First-principles data

* YBCO (YBa2Cu3O7), -0.5% biaxial strain in the (001) plane: PET-MAD-S 1.6 (machine-learned potential) strain energy Es 0.670 meV per atom, ⟨σ∥⟩ (tension positive) -1.632 GPa
* MoSnTe₄ [P2₁/m], at 2 GPa: PBE+D3(BJ) average volume per atom 25.8 A^3/atom
* GaTe (gallium(II) telluride), nanosheet: HSE06 calculated band gap Eg 2.22 eV
* HfTa2Ge6 [C222]: PBEsol DOS within ~0.2 eV of EF 0.245 states/eV per atom
* NbYBe₂Si₂ [P3̄m1], +2% biaxial strain in the (0001) plane: PBE calculated band gap Eg 0.00 eV
* Fe5Si3 [P63/mcm], -1.2% biaxial strain in the (0001) plane: LDA net spin moment 0.92 μB per atom; vs measured: unstrained Fe5Si3 (D8_8 (Mn5Si3 type), P63/mcm): saturation moment per atom 0.606 μB (0 K)
* stannite-type SnHgCu₂Se₄, +4.5% uniaxial strain along [001]: PBEsol (remark: doubtful) σ (uniaxial, tension positive) 1.650 GPa
* ZrAl₂CaO₆ [R32]: vdW-DF-C09 electron effective mass m* 1.39 m₀
* WMoSSe3 [P3m1], +1.5% biaxial strain in the (0001) plane: PET-OMat-S+D3(BJ) (machine-learned potential) average volume per atom 19.7 A^3/atom
* Sn7Ge3C2 [P3m1]: MACE-MPA-0 (machine-learned potential) average volume per atom 27.7 A^3/atom
* ordered In₀.₅Al₀.₅Sb [F4̄3m]: PBEsol calculated lowest direct band-gap energy E_dir 0.461 eV
* Sc₂Se₃ (scandium(III) selenide) [Pnma]: r2SCAN lattice parameter a 10.59 Å, unit-cell edge length b 3.786 Å, unit-cell edge length c 10.63 Å, density ρ 5.091 g/cm^3, ⟨dNN⟩ 2.755 Å, shortest center-to-vertex distance in the Sc coordination polyhedron 2.747 Å; vs measured: Sc2Se3 (Sc2S3 type, orthorhombic, Fddd): density 4.55 g/cm³ (298 K)
* TaSi4C5 [P3m1], +1.5% biaxial strain in the (0001) plane, other dimensions held: r2SCAN ⟨dNN⟩ 1.930 Å, shortest center-to-vertex distance in the Ta coordination polyhedron 2.044 Å, distance from Ta to its farthest first-shell neighbor 2.165 Å
* Ta3NbC4 [Pmm2], on the lattice of Ta3NbN4: PBE calculated band gap Eg 0.00 eV
* GaAuNCl [R3m]: PBEsol average volume per atom 14.9 A^3/atom
* FeGa₃ (iron trigallide) [P4₂/mnm], +2.4% biaxial strain in the (001) plane: r2SCAN average volume per atom 15.9 A^3/atom; vs measured: unstrained FeGa3 (P42/mnm): volume 16.07 Å³/atom (diffraction)
* CdZnPt2F12 [P-1], -1.5% biaxial strain in the (001) plane: PBE distance from Cd to its farthest first-shell neighbor 2.263 Å, εzz (z normal to the (001) plane) 1.676 %
* ordered Ta₀.₄Nb₀.₆As [R3̄m]: WC DOS within ~0.2 eV of EF 0.795 states/eV per atom
* Sn₂VS₂Se₄ [Cm]: PBE+D3(BJ) net spin moment 0.13 μB per atom
* NbHfSi₄ [F222]: r2SCAN (remark: doubtful: it includes the strain energy of another functional's geometry) ΔHf -0.50 eV/atom
* SnTiCaBaO₆ [I4̄]: PBE calculated lowest direct band-gap energy E_dir 2.694 eV
* cubic barium tin oxide: revPBE longitudinal sound velocity vl (polycrystalline) 5.884 km/s, polycrystalline transverse sound velocity 3.598 km/s, ΘD (elastic) 478.0 K; vs measured: longitudinal speed of sound 6.37 km/s (at 95% of full density, at room temperature, by ultrasonic pulse-echo, on a polycrystal), transverse speed of sound 3.82 km/s (polycrystal, 95% dense, 295 K, ultrasonic pulse-echo), Debye temperature 522 K (cubic, ceramic, from elastic constants, about 95% dense, ultrasonic pulse-echo)
* ZnSiN₂ (zinc silicon nitride) [P3m1]: r2SCAN electron effective mass m* 0.25 m₀
* Sr2HfZrO6 [I4/m]: vdW-DF average volume per atom 14.5 A^3/atom
* Ca₂RbCsI₆ [P4/mmm]: PET-OMat-S+D3(BJ) (machine-learned potential) second-order elastic constant C44 6.03 GPa
* PbZrO₃ (lead zirconium oxide) [Amm2], -1.6% biaxial strain in the (001) plane: LAK electron effective mass m* 0.37 m₀
* ordered Cd₀.₈Hg₀.₂Te [I4̄]: PBE average volume per atom 36.9 A^3/atom
* Ti₂NbSi₂Ge [P2/m], +1.5% biaxial strain in the (001) plane: PET-MAD-S 1.6 (machine-learned potential) average volume per atom 15.7 A^3/atom
* NbBiLi₂S₆ [R3]: PBE DOS within ~0.2 eV of EF 0.625 states/eV per atom
* ZnCd₂MgS₄ [Cm]: TPSS harmonic mean of the directional hole effective masses 0.450 m₀
* TiZr₂GeO₈ [Cm], +3% biaxial strain in the (100) plane: r2SCAN ⟨σ∥⟩ (tension positive) 5.619 GPa
* WC-type niobium mononitride: PBE average volume per atom 11.1 A^3/atom; vs measured: volume 10.44 Å³/atom (diffraction)